Simulation summary

Calculations on Pd2NiSn4 in R-3m, no. 166 with r2SCAN meta-GGA yield a calculated VBM–CBM gap of 0.00 eV.
Calculations on the (11-20) surface of YAgAl in P-6m2 (9.1 Å film) with GGA-PBEsol yield a calculated VBM–CBM gap of 0.00 eV.
With r²SCAN50, we obtain for BaSrY2F10 in C2/m, no. 12 a calculated VBM–CBM gap of 11.96 eV.
With BEEF-vdW, we obtain for ThCd2 (11-20) in P6/mmm, no. 191 (12.5 Å film) a calculated VBM–CBM gap of 0.00 eV.
Calculations on RbTlAu2I4 (010) in I222, no. 23 (8.5 Å film) with HSE06 hybrid DFT yield a calculated VBM–CBM gap of 3.42 eV.
With r²SCAN+D3(BJ)-ATM, we obtain for LiCNS (010) in Pnma, no. 62 (3.6 Å film) a calculated VBM–CBM gap of 5.08 eV.
Calculations on the (110) surface of Mg3Ir2Ag in P4/mmm (4.5 Å film) with r2SCAN meta-GGA yield a calculated VBM–CBM gap of 0.00 eV.
Calculations on a film, in (10-11) orientation, of AgCu2Sn4 (about 7 Å thick (on the ordered crystal's own axes), with Bi for the outermost Sn) with HSE06 hybrid DFT yield a calculated VBM–CBM gap of 0.00 eV.
With HSE06 hybrid DFT, we obtain for IrAg2Zn8 (001) in Immm, no. 71 (11.4 Å film) a calculated VBM–CBM gap of 0.00 eV.
Measurements on MoTe2 (2H, P63/mmc) find an optical gap of 0.96 eV (few layers, film, 3 layers, 8 K, FTIR transmittance). Calculations on an isolated sheet of MoTe2 in P-6m2, no. 187 (2 layers) with rVV10 yield a calculated VBM–CBM gap of 0.92 eV.
Calculations on Sr2LuBiO6 (010) in P2_1/c, no. 14 (5.9 Å film) with optB88-vdW yield a calculated VBM–CBM gap of 1.15 eV.
Calculations on the (001) surface of Ti2Rh3 in I4/mmm (22.4 Å film) with HSE12 yield a calculated VBM–CBM gap of 0.00 eV.
Calculations on InAl3As2Sb2 (11-20) in R3m, no. 160 (10.6 Å film) with r2SCAN meta-GGA yield a calculated VBM–CBM gap of 0.96 eV.
With DFT-LDA, we obtain for Hf3V2S10 in C2/m, no. 12 a calculated VBM–CBM gap of 0.00 eV.
With HSE06 hybrid DFT, we obtain for Se8TeO3 in C2, no. 5 a calculated VBM–CBM gap of 1.20 eV.
Calculations on RhPt2Cu8 (001) in C2/m, no. 12 (11.1 Å film) with r2SCAN meta-GGA yield a calculated VBM–CBM gap of 0.00 eV.
Calculations on CuIn2AsSe2 (100) in I-4m2, no. 119 (8.4 Å film) with HSE06 hybrid DFT yield a calculated VBM–CBM gap of 0.81 eV.
Calculations on Pd2FePt3Co2Ni2 in I4mm, no. 107 with GGA-PBEsol yield a calculated VBM–CBM gap of 0.00 eV.
Calculations on BaPtIn3 (100) in P4/nmm, no. 129 (4.8 Å film) with HSE06 hybrid DFT yield a calculated VBM–CBM gap of 0.00 eV.
With r²SCAN+rVV10, we obtain for the (110) surface of Sc2NiAg in P4/mmm (6.7 Å film) a calculated VBM–CBM gap of 0.00 eV.
With GGA-PBEsol, we obtain for LiSrBi in P4/nmm a calculated VBM–CBM gap of 0.59 eV.
Calculations on a film, in (100) orientation, of Co2PtSi2 (about 13 Å thick (on the ordered crystal's own axes), with Ni for the outermost Co) with r2SCAN meta-GGA yield a calculated VBM–CBM gap of 0.00 eV.
With GGA-PBEsol, we obtain for a film, in (100) orientation, of RbCaSb (about 11 Å thick, with Sr for the outermost Ca) a calculated VBM–CBM gap of 0.90 eV.
Calculations on Pt2NiPdS8 in P-1, no. 2 with DFT-LDA yield a calculated VBM–CBM gap of 0.00 eV.